Simulation summary

According to PBE, the (0001) surface of quartz-type GeO2 (5.8 Å thick film) has a surface formation energy of 1.53 J m⁻².
According to PBE, the (001) surface of rock-salt ScSb (14.7 Å thick film) has an average DOS within approximately ±0.2 eV of the Fermi level of 0.179 states/eV per atom.
At the PBEsol level, a two-dimensional crystal of Fe1 I2 (at an in-plane biaxial strain of +0.5%) (remark: not the ground state) shows an average DOS within approximately ±0.4 eV of the Fermi level of 1.010 states/eV per atom, a spin polarisation in the vicinity of the Fermi level of -91.77 % and a largest single-site spin moment (m_max) of 3.293 Bohr magnetons.
At the LDA level, the neutral Mg vacancy (site 2 of 2) in ordered MgSn0.5Si0.5N2 (space group I-4, no. 82) (32 atoms/cell) shows a total magnetic moment per cell of 2 Bohr magnetons and a largest single-site spin moment (m_max) of 0.523 Bohr magnetons.
At the PBEsol level, Cr1 Cu1 Se2 (space group R3m, no. 160) shows a mean atomic volume of 18.4 A^3/atom. Measurements on it find a volume of 18.89 Å³/atom (diffraction).
According to MACE-MPA-0 (machine-learned potential), Ga1 In2 Sb3 (space group I-4m2, no. 119) has a mean atomic volume of 33.9 A^3/atom.
At the PBE level, a two-dimensional crystal of ordered HgSbSe2.5S0.5 (remark: doubtful: it includes the strain energy of another functional's geometry) shows a mixing energy relative to isostructural HgSbS3 and HgSbSe3 sheets of -0.370 meV per atom.
At the PBEsol level, a two-dimensional crystal of B1 N1 (space group P-6m2, no. 187) (4-layer-thick film) shows a harmonic average of the effective mass of holes over crystal directions of 0.906 m_0.
According to PBEsol, Ag2 Ge1 Mg1 S3 Te1 (space group Cc, no. 9) has a CBM effective mass of 0.16 m_0.
According to PBE, the (100) surface of ordered Ba1.5Sr0.5Bi (space group Immm, no. 71) (5.3 Å thick film) has an average nearest-neighbor distance of 3.491 angstrom, a film thickness t from the outermost nuclear positions of 4.391 angstrom and a minimum nearest-neighbour distance of 3.443 angstrom.
According to rVV10, a Fe substitutional on W in S1 Se3 Ta1 W1 (space group P3m1, no. 156) (1-in-4 replacement) has an average DOS within approximately ±0.4 eV of the Fermi level of 0.514 states/eV per atom, a spin polarisation in the vicinity of the Fermi level of 17.72 %, a total magnetic moment per cell of 2.006 Bohr magnetons and a largest single-site spin moment (m_max) of 1.892 Bohr magnetons.
According to PBE, the (001) surface of Fe (space group Fm-3m) (5.1 Å film) (remark: doubtful) has an E_vac − EF of 4.96 eV. In the lab, Fe (bcc, Im-3m) shows a work function of 4.68 eV (single crystal, (001) face).
According to PBE, ordered Mg0.75Zn0.25O (space group P4/mmm, no. 123) has a computed band gap of 2.45 eV.
At the PET-MAD-S 1.6 (machine-learned potential) level, the (010) surface of MgZn3O4 (space group Cm) (6.5 Å film) shows a surface formation energy of 1.25 J m⁻².
According to PBE, Al1 Ge1 Sr1 (space group P-6m2, no. 187) has a unit-cell edge length a of 4.330 angstrom, a c-axis lattice parameter of 4.760 angstrom, a crystal density of 4.024 g/cc, an average nearest-neighbor distance of 2.817 angstrom and a minimum nearest-neighbour distance of 2.500 angstrom. As measured, Al1 Ge1 Sr1 (P-6m2) has a = 4.294, c = 4.744 Å (X-ray diffraction).
According to PBEsol, Ga1 Sb1 Zr2 (space group Amm2, no. 38) has a mean atomic volume of 20.4 A^3/atom.